Calculated properties

Cs2Rb2OAt2 [I4/mmm] / HSE06 / calculated smallest direct gap 2.022 eV / reciprocal of the direction-averaged inverse hole effective mass 1.621 m_e
CsMgTlCl6 [#149], Se incorporated on the Cl sublattice, substituted fraction x = 1/18 / N12 (remark: doubtful: it includes the strain energy of another functional's geometry) / substitutional energy 2.5 eV
CrMnAl2 [#99], (110) surface, t_film = 4.1 Å / vdW-DF2 / electronic density of states near the Fermi level (within about 0.2 eV) 1.011 states/eV per atom / spin polarisation in the vicinity of the Fermi level 17.60 % / highest spin moment of any atom 0.404 μ_B
chalcopyrite copper aluminium ditelluride, Ge incorporated on the Te sublattice, substituted fraction x = 1/16 / r²SCAN / a 6.007 Å / c lattice constant 12.00 Å / avg. dopant–NN distance (4 neighbors) 2.443 Å / change in average atomic volume -1.222 %
VTiCN [#160], P incorporated on the N sublattice (next to 6 Ti), substituted fraction x = 1/8 / r²SCAN / a 3.003 Å / c lattice constant 29.43 Å / avg. dopant–NN distance (6 neighbors) 2.296 Å / change in average atomic volume 3.795 %
LiB6C [#38], Mg incorporated on the Li sublattice, substituted fraction x = 1/8 / LDA (remark: doubtful: it includes the strain energy of another functional's geometry) / substitutional energy 1.5 eV
scheelite-type yttrium vanadate, In incorporated on the Y sublattice, substituted fraction x = 1/4 / r²SCAN / calculated largest spacing between adjacent energy levels near the Fermi level 2.835 eV / calculated energy gap between occupied and unoccupied states 2.835 eV; vs expt.: undoped YVO4 (zircon, I41/amd): band gap 3.8 eV (single crystal, optical absorption and reflectance)
HfZr5N3 [Cmmm] / LDA / electronic density of states near the Fermi level (within about 0.4 eV) 0.522 states/eV per atom
Hg3ZnTe4 [#160], (11-20) surface, t_film = 11.3 Å / HSE06 / calculated energy band gap 1.3 eV
Sb2AsS2 [#12], Al incorporated on the Sb sublattice (3-fold site), substituted fraction x = 1/12 / HSE06+D3(BJ) (remark: doubtful: it includes the strain energy of another functional's geometry) / substitutional energy -0.3 eV
NiSnBi, (11-20) slab, roughly 8 angstroms thick, using the ordered phase's crystallographic axes, outermost tin atoms replaced by indium / PBEsol / ⟨d_NN⟩ 2.561 Å / z_max − z_min of the atomic positions 6.546 Å / substituent–host NN distance in the slab 2.596 Å
La3Ni4Si2 [#12], (010) surface, t_film = 4.0 Å / SevenNet-0 (machine-learned potential) / surface energy per unit area 1.0 J/m^2